DFT results

Calculations on La2PSb in P4/mmm with HSE06+SOC yield a calculated band gap of 0.0 eV.

Calculations on LaK₂RbBr₆ in No. 146 with M05 yield a calculated band gap of 6.6 eV.

With r2SCAN-L, we obtain for TaWTi$_{2}$C$_{4}$ in Pmm2, no. 25 a N(E) within ~0.2 eV of E$_{F}$ of 0.756 states/eV per atom.

With DFT (r2SCAN), we obtain for In4N3As in P3m1 (-1.2% uniaxial strain along [0001]) a lowest optical phonon frequency at Γ (imaginary shown as negative) of 35.11 cm^-1.

Calculations on Ag$_{2}$ZnSnS$_{2}$Te$_{2}$ in Fmm2, no. 42 with PET-OMAD-S (machine-learned potential) yield a formation energy per atom of -0.2 eV per atom.

Calculations on Rb$_{2}$MgI$_{3}$Cl in Immm, no. 71 with r2SCAN+D3(BJ)-ATM yield a volume per atom of 38 A^3/atom.

Calculations on Sc$_{4}$SnB$_{2}$Se in P-6m2, no. 187 with MACE-MPA-0 (machine-learned potential) yield a formation energy per atom of -0.6 eV per atom.

With SCAN, we obtain for TiSiC$_{2}$ in P-4m2, no. 115 an orientationally averaged effective hole mass (harmonic average) of 1.240 m₀.

Calculations on LiInSSe in I2$_{1}$2$_{1}$2$_{1}$, no. 24 (uniaxial [100] strain of +3%) with PET-MAD-S 1.6 (machine-learned potential) yield a volume per atom of 25 A^3/atom.

With DFT (r2SCAN), we obtain for CrMn$_{2}$Pd in Fm-3m, no. 225 a lowest optical phonon frequency at Γ (imaginary shown as negative) of 143.8 cm^-1.

Calculations on Ca$_{2}$AsP$_{7}$ in P1, no. 1 with DFT-PBEsol yield a Θ$_{D}$ (elastic) of 327.6 K.

With DFT-PBEsol, we obtain for Y$_{2}$O in P6$_{3}$mc, no. 186 a volume per atom of 20 A^3/atom.

Calculations on Mg$_{2}$Pt$_{3}$Si in R-3m, no. 166 with SevenNet-l3i5 (machine-learned potential) yield an incompressibility of 150 GPa.

With r2SCAN+rVV10, we obtain for VCr$_{3}$ in Fm-3m, no. 225 a volume per atom of 12 A^3/atom.

Experimentally, Ga2AlN3 (alloy, P63mc) has a band gap of 4.09 eV (film, photoluminescence peak). With hybrid DFT (HSE06), we obtain for Ga$_{2}$AlN$_{3}$ in I-4m2, no. 119 ((110)-plane biaxial strain: -2.25%, cell clamped out of plane) a calculated smallest valence-to-conduction band gap at the same k-point of 4.083 eV.

Calculations on Bi2P2Te4I3Br in Cm with rVV10 yield an orientationally averaged effective hole mass (harmonic average) of 0.672 m₀, a Voigt–Reuss–Hill shear modulus of 10.03 GPa, a Young's modulus (Voigt–Reuss–Hill average) of 26.22 GPa, a highest Gamma-point phonon wavenumber of the calculated cell of 260.9 cm^-1, a mixing enthalpy with respect to Pm BiPTe$_{2}$I$_{2}$ and Pm BiPTe$_{2}$Br$_{2}$ of 2.416 meV atom⁻¹ and a Hill-averaged Poisson ratio of 0.307.